DFT results

beta-TiBr3, (0001) in-plane biaxial strain of +1.2% by PBE+D3(BJ) (remark: doubtful) -> average DOS within approximately ±0.2 eV of the Fermi level 0.638 states/eV per atom, spin polarisation near the Fermi level 64.90 %
HfTaN [Pmn2_1], Pmn21-ordered, unlike-pair fraction 42% by LAK (remark: doubtful: it includes the strain energy of another functional's geometry) -> formation enthalpy -1.1 eV/atom
CoCu [P-6m2], +1.6% [11-20] uniaxial strain, lateral dimensions fixed by PBE -> average DOS within approximately ±0.2 eV of the Fermi level 0.987 states/eV per atom, average Fermi velocity 3.178 10⁵ m/s, spin polarisation near the Fermi level -65.27 %, maximum local spin moment 1.631 μB
In2NP [P3m1], uniaxially strained by +0.8% along [1-100] by MACE-MPA-0 (machine-learned potential) -> cell volume per atom 21 Å^3/atom
NiAs-type CrSe, +5.4% shear deformation between [1-100] and [0001] by LAK (remark: not the ground state) -> average DOS within approximately ±0.2 eV of the Fermi level 0.364 states/eV per atom, spin polarisation near the Fermi level 96.29 %, maximum local spin moment 3.788 μB; vs measured: unstrained CrSe (P63/mmc): ordered moment = 2.9 μB (powder, for Cr, in the basal plane, neutron diffraction)
Sn7Ge [P-43m], (110) plane strained biaxially by +1.5%, remaining dimensions unchanged by PET-OMAD-S (machine-learned potential) -> strain energy per atom 4.155 meV/atom, average in-plane stress (tensile positive) 1.324 GPa
YBi2O4Cl [P4/mmm], +1.5% uniaxial strain along [001] by revTPSS -> hole effective mass mh* harmonically averaged over directions 0.948 m_e, strain energy per atom 0.751 meV/atom, σ (uniaxial, tension positive) 1.165 GPa
Ba2TiFeO6 [P4/mmm] by PBEsol -> formation enthalpy -2.6 eV/atom
Sc3Al2BN6 [P3m1] by PBE (remark: doubtful) -> conduction-band effective mass 0.74 m_e
YInGa2Al2P6 [Cm], (010) in-plane biaxial strain of -2.4% by PBEsol -> strain energy per atom 11.15 meV/atom, average in-plane stress (tensile positive) -3.177 GPa
CdZn3S4 [Pm], (100) in-plane biaxial strain of -0.8% by PET-OMat-S (machine-learned potential) -> strain energy per atom 1.063 meV/atom, average in-plane stress (tensile positive) -0.998 GPa
Nb3S4Se2, 2D sheet by PBE -> average DOS within approximately ±0.2 eV of the Fermi level 0.769 states/eV per atom
TaMo3Se8 [Imm2], +0.5% biaxial strain in the (010) plane by PBE+D3(BJ) -> a-axis lattice constant 3.335 angstrom, cell length b 25.15 angstrom, lattice constant c 5.780 angstrom, ρ 7.538 g cm⁻³, mean nearest-neighbor separation 2.543 angstrom, shortest Ta–X distance (X in the first shell) 2.568 angstrom
Ti4Pt3RuSi8 [Pm] by PET-OMat-S (machine-learned potential) -> isotropic shear modulus μ (Hill approximation) 42.71 GPa, VRH Young's modulus 115.8 GPa
Sc2PCl3 [P4/mmm], +1.5% uniaxial strain along [110] by PW91 -> theoretical band gap 0.0 eV
Pr2CuS4 [I4/mmm] by SevenNet-0 (machine-learned potential) -> lowest optical-branch frequency at the BZ center (negative for an imaginary mode) -82.21 cm^-1
CaZn2 [Imma] by PBE -> theoretical band gap 0.0 eV
TaNbSb2 [Cm] by PET-OMat-S (machine-learned potential) -> cell volume per atom 22 Å^3/atom
Ta5NbN6 [R3] by PBEsol -> formation enthalpy -0.9 eV/atom
MgZn2Se3 [Imm2] by r2SCAN -> distance from Se to its farthest first-shell neighbor 2.570 angstrom
Mo6MnSe8 [R-3] by PBEsol -> cell volume per atom 19 Å^3/atom
Co8SiGe3 [Imm2] by LDA -> cell volume per atom 11 Å^3/atom
MoTe2, sheet, +1% biaxial strain in its plane by Stillinger-Weber (force field) -> strain energy per atom 2.471 meV/atom, average in-plane stress (tensile positive) 1.034 N/m
Na2Co2Ge2O7 [Ama2] by PBE+U -> a-axis lattice constant 14.30 angstrom, cell length b 9.571 angstrom, lattice constant c 5.281 angstrom
cubic K3Bi [Fm-3m] by MS2 -> hole effective mass mh* harmonically averaged over directions 0.280 m_e
CdInGaS4 [P222] by PBEsol+D3(BJ) -> formation enthalpy -0.8 eV/atom
HfZr7N8 [C2/m] by PBEsol -> formation enthalpy -2.0 eV/atom
HAlO2 [Pnnm] by PBE+D3(BJ) -> lowest optical-branch frequency at the BZ center (negative for an imaginary mode) -402.2 cm^-1, mean electronic dielectric constant ε∞ 3.232, direction-averaged n(0) 1.798; vs measured: HAlO2 (boehmite, Cmcm): refractive index = 1.64 (at 589 nm, single listed index)
CdMg4S4Te [R3m] by MACE-MPA-0 (machine-learned potential) -> bulk modulus K 47 GPa
SnSi4Ge5 [Cm], uniaxially strained by +2.4% along [001] by HSE06 -> theoretical smallest valence-to-conduction band gap at the same k-point 1.163 eV
ZrCr2MoN4 [P3m1] by rSCAN (remark: not the ground state) -> magnetic moment per atom 0.7 μB/atom
Sr2MoWO8 [I-4] by PET-MAD-S 1.6 (machine-learned potential) -> lowest optical-branch frequency at the BZ center (negative for an imaginary mode) 84.54 cm^-1